With DFT-r2SCAN, we obtain for the (110) surface of Fe4Zn9 (space group I-43m) a surface formation energy of 1.3 J/m².
With DFT-r2SCAN, we obtain for Rh3SnSr2 (space group R-3m) a transport spin polarization (negative if minority spins dominate) of 0.00 %, a lowest plasma frequency ω_p along any direction of 3.51 eV, an ω_p (maximum over directions) of 4.51 eV, a resistivity–mean free path product of 16.8 10⁻¹⁶ Ω m², a product of bulk resistivity and mean free path along the most favourable axis of 13.0 10⁻¹⁶ Ω m² and a worst-axis ρλ product of 19.5 10⁻¹⁶ Ω m².
Calculations on Nb2NiO6 (space group P4_2/mnm) with r²SCAN+U yield an atomic volume of 11 A^3/atom. Experiment gives Nb2NiO6 (Pbcn) a volume of 11.09 Å³/atom (diffraction).
Calculations on AuHfPt (space group P4/nmm) with DFT-r2SCAN yield a shear modulus G of 72 GPa and a modulus of elasticity of 192 GPa.
Calculations on CuHg2AlS4 (space group I-4) with Boltzmann equation in r²SCAN yield a r2SCAN BTE coherent share of κ_lat at 300 K of 13.32 %, a κ_L,max/κ_L,min at 300 K (r2SCAN, BTE) of 1.04, a 300 K lattice thermal conductivity (LTC) in the lowest-κ direction from r2SCAN Boltzmann transport calculations of 0.87 W/m·K, an average phonon broadening relative to mode frequency at 300 K from the BTE with the r2SCAN functional of 4.64 % and a mean κ_lat at T = 300 K obtained by solving the phonon Boltzmann equation with r2SCAN force constants of 0.88 W/m·K.
With DFT-r2SCAN, we obtain for Ho2MnOs3 (space group R-3m) an atomic volume of 18 A^3/atom.
With DFT-r2SCAN, we obtain for the (221) surface of A15 Nb3Sn (space group Pm-3n) a work function of 3.9 eV.
Calculations on Hg2WO4 (space group C2/c) with r²SCAN's bands fitted to HSE06's (with spin-orbit coupling) yield an E_g of the adopted band structure in HSE06 with spin-orbit interaction of 2.76 eV.
Calculations on NaSe8Sn4 (space group R-3m) with r²SCAN+rVV10 yield a magnetic moment per atom of 0.0 μ_B/atom.
Calculations on 2H-AgCoO2 with r²SCAN, at 300 K with vibrations yield a V(300 K) from r2SCAN with phonon contributions of 10.99 A^3/atom.
With DFT-r2SCAN, we obtain for Co8Mn3Si5 (space group Pm-3m) a shear modulus G of 128 GPa and a modulus of elasticity of 325 GPa.
Calculations on Fe13O30Ti7 (space group P1) with r²SCAN+U yield an atomic volume of 10 A^3/atom.